Simulation summary

KAgTa2O6 (potassium silver tantalum oxide) (Fm-3m) by r²SCAN -> calculated bandgap 2.54 eV
Mg2B2O5 (P-1) by HSE06 -> calculated bandgap 7.18 eV
GdO(OH) (Pmn21) by r2SCAN+rVV10 -> calculated bandgap 4.30 eV
AgCu3TiS4 (silver copper titanium sulfide) (P-43m) by DD-r2SCANH with spin-orbit coupling -> calculated bandgap 2.69 eV
Ba2TaBN4 (I-4) by r²SCAN -> calculated bandgap 1.88 eV
Cs4Tc6S13 (cesium technetium sulfide) (C2/c) by HSE06 -> calculated bandgap 1.69 eV
LiSb(BO3)2 (P-31c) by r²SCAN -> calculated bandgap 4.05 eV
Na4AgBr5 (sodium silver bromide) (I4/mmm) by HSE06 -> calculated bandgap 3.23 eV
SrW2O7 (I4/mmm) by r²SCAN -> calculated bandgap 0.65 eV
LuAlF6 (lutetium aluminum fluoride) (Fm-3m) by HSE06 -> calculated bandgap 9.52 eV
ScSeBr (Pmmn) by HSE06 -> calculated bandgap 2.37 eV
LiMnFeO3 (lithium manganese iron oxide) (C222) by PBE+U -> calculated bandgap 1.99 eV
zinc-blende BP by PBE -> calculated bandgap 1.25 eV [experimental value: band gap 2.0 eV (300 K)]
Ti3Cr3SbAs2 (P-62m) by r²SCAN -> calculated bandgap 0.00 eV
LaAgOTe (P4/nmm) by r2SCAN+rVV10 -> calculated bandgap 2.02 eV
Rb2AgBiI6 (P-3) by HSE06 -> calculated bandgap 3.03 eV